{"compound": "PtPd2Te6", "space_group": "R-3, No. 148", "method": "r2SCAN meta-GGA", "formation energy from the elements [eV per atom]": -0.37}
{"compound": "Sr2Ca2SiGe", "space_group": "Imma", "method": "optPBE-vdW", "formation energy from the elements [eV per atom]": -0.55}
{"compound": "Ti4IrRh", "space_group": "P4/mmm, No. 123", "method": "HSE06 hybrid DFT", "remark": "doubtful: it includes the strain energy of another functional's geometry", "formation energy from the elements [eV per atom]": -0.81}
{"compound": "AgAl3As2Se2", "space_group": "P-4m2, No. 115", "method": "HSE06 hybrid DFT", "formation energy from the elements [eV per atom]": -0.68}
{"compound": "Ta2MoWS8", "space_group": "Pmm2, No. 25", "method": "r2SCAN+D3(BJ)", "formation energy from the elements [eV per atom]": -1.15}
{"compound": "Cd2Si2SbAs3", "space_group": "C2, No. 5", "method": "SevenNet-l3i5 (machine-learned potential)", "formation energy from the elements [eV per atom]": -0.07}
{"compound": "InGaSTe", "space_group": "R3m, No. 160", "system": "two-dimensional crystal, 1 layer", "method": "optB88-vdW", "remark": "doubtful: it includes the strain energy of another functional's geometry", "formation energy from the elements [eV per atom]": -0.40}
{"compound": "Y4N2STe2", "space_group": "C2/m, No. 12", "method": "r2SCAN meta-GGA", "formation energy from the elements [eV per atom]": -1.98}
{"compound": "RuIrCu3Al5", "space_group": "Cm", "method": "MACE-MPA-0 (machine-learned potential)", "formation energy from the elements [eV per atom]": -0.43}
{"compound": "Zr2Pt2Te2SSe5", "space_group": "Pm, No. 6", "method": "MS0", "remark": "doubtful: it includes the strain energy of another functional's geometry", "formation energy from the elements [eV per atom]": -0.84}
{"compound": "RbAu3Se2", "space_group": "P-3m1, No. 164", "method": "PET-OMat-S+D3(BJ) (machine-learned potential)", "remark": "doubtful: it relaxed to a cell whose proportions differ from the given one's by over 8%", "formation energy from the elements [eV per atom]": -0.36}
{"compound": "Os2PO5", "space_group": "I4_1/amd, No. 141", "method": "HSE06 hybrid DFT", "remark": "doubtful: it includes the strain energy of another functional's geometry", "formation energy from the elements [eV per atom]": -1.07}
{"compound": "BaTlSb", "space_group": "P6_3mc, No. 186", "method": "WC", "remark": "doubtful: it includes the strain energy of another functional's geometry", "formation energy from the elements [eV per atom]": -0.74}
{"compound": "BaMgAg2In2", "space_group": "P-3m1", "method": "r2SCAN+SOC", "formation energy from the elements [eV per atom]": -0.34}
{"compound": "Ta2WTe6", "space_group": "C2/m, No. 12", "method": "SG4", "remark": "doubtful: it includes the strain energy of another functional's geometry", "formation energy from the elements [eV per atom]": -0.27}
{"compound": "Mo2S2SeTe", "space_group": "Cm", "method": "MACE-MPA-0+D3(BJ) (machine-learned potential)", "formation energy from the elements [eV per atom]": -0.71}
{"compound": "NaSe", "space_group": "P63/mmc", "method": "PBEsol+D3", "formation energy from the elements [eV per atom]": -0.84, "lab value": "formation enthalpy -193.9 kJ/mol, or -1.005 eV/atom (reaction calorimetry in liquid ammonia)"}
{"compound": "Fe3Pt6Mn2Ni", "space_group": "C2/m", "method": "r2SCAN meta-GGA", "remark": "not the ground state", "formation energy from the elements [eV per atom]": -0.41}
{"compound": "YWB4", "space_group": "Pbam, No. 55", "method": "MACE-MPA-0 (machine-learned potential)", "formation energy from the elements [eV per atom]": -0.59}
{"compound": "AgCuAlInTe4", "space_group": "I-4, No. 82", "method": "HSE06 hybrid DFT", "formation energy from the elements [eV per atom]": -0.45}
{"compound": "Ag2CdGeSe3Te", "space_group": "Amm2, No. 38", "method": "DFT-LDA", "remark": "doubtful: it includes the strain energy of another functional's geometry", "formation energy from the elements [eV per atom]": -0.08}
{"compound": "Ru2Co3Ni5", "space_group": "P3m1, No. 156", "method": "PET-OMat-S (machine-learned potential)", "formation energy from the elements [eV per atom]": 0.10}
{"compound": "Cr3MoB4", "space_group": "Cm, No. 8", "method": "r2SCAN meta-GGA", "formation energy from the elements [eV per atom]": -0.38}
{"compound": "CaNi2SiAs", "space_group": "I4mm, No. 107", "method": "DFT (PBEsol)", "formation energy from the elements [eV per atom]": -0.73}
{"compound": "NbMoWPt2Si6", "space_group": "Cm, No. 8", "method": "DFT-LDA", "remark": "doubtful: it includes the strain energy of another functional's geometry", "formation energy from the elements [eV per atom]": -0.37}
{"compound": "MgNiSn2", "space_group": "Cmmm, No. 65", "method": "MACE-MPA-0 (machine-learned potential)", "formation energy from the elements [eV per atom]": -0.16}
{"compound": "NbMn2S6", "space_group": "C2/m, No. 12", "system": "two-dimensional crystal, 1 layer", "method": "rVV10", "formation energy from the elements [eV per atom]": -0.75}
{"compound": "ordered Zr1.75Ti0.25Si", "space_group": "Amm2, No. 38", "method": "DFT (PBEsol)", "formation energy from the elements [eV per atom]": -0.81}
{"compound": "Sc2SbSe", "space_group": "Pnma, No. 62", "method": "r2SCAN+rVV10", "formation energy from the elements [eV per atom]": -1.53}
{"compound": "UPtIn", "space_group": "P-62m, No. 189", "method": "MACE-MPA-0 (machine-learned potential)", "formation energy from the elements [eV per atom]": -0.45}
{"compound": "ordered BaTe0.75Se0.25", "space_group": "Im-3m, No. 229", "method": "PET-OMAD-S (machine-learned potential)", "formation energy from the elements [eV per atom]": -1.66}
{"compound": "ordered In0.75Al0.25P", "space_group": "R-3m, No. 166", "method": "r2SCAN meta-GGA", "formation energy from the elements [eV per atom]": -0.15}